{"compound": "alpha′-Ga2S3", "space_group": "Cc, No. 9", "experiment": "bulk modulus 49 GPa (powder, high-pressure X-ray diffraction data of Lai et al.)", "method": "PET-OMAD-S (machine-learned potential)", "B0 [GPa]": 32}
{"compound": "ordered Sn0.5Ge0.5O2", "space_group": "Cmmm, No. 65", "method": "PBEsol+D3(BJ)", "calculated maximum bandgap in the neighbourhood of the Fermi energy [eV]": 0.305, "calculated HOMO-LUMO energy gap ΔEHL [eV]": 0.305}
{"compound": "C2NbSi(11-20) slab", "space_group": "R3m, No. 160", "system": "slab thickness = 8.0 Å", "method": "r²SCAN", "DOS near EF (about ±0.2 eV) [states/eV per atom]": 0.249}
{"compound": "O6RuSr2Ti", "space_group": "P4/mmm, No. 123", "method": "GGA-PBE", "heat of formation [eV per atom]": -2.5}
{"compound": "C2/c FeO3Si clinopyroxene(001) slab", "system": "slab thickness = 9.9 Å", "method": "PET-OMat-S (machine-learned potential)", "surface formation energy [J m⁻²]": 1.2}
{"compound": "ordered InGa0.5Al0.5O3", "space_group": "P-6m2, No. 187", "system": "Pb substitutional on In, 1 out of 6", "method": "r²SCAN", "energy of substitution [eV]": 3.0}
{"compound": "K2RhF6", "space_group": "P-3m1", "method": "SevenNet-l3i5 (machine-learned potential)", "mean atomic volume [Å³/atom]": 16}
{"compound": "hexagonal close-packed Pb(0001) slab", "system": "slab thickness = 8.7 Å", "experiment": "Pb (A1 (fcc), Fm-3m): work function 4.02 eV (thermionic emission)", "method": "r²SCAN", "electron work function [eV]": 4.1}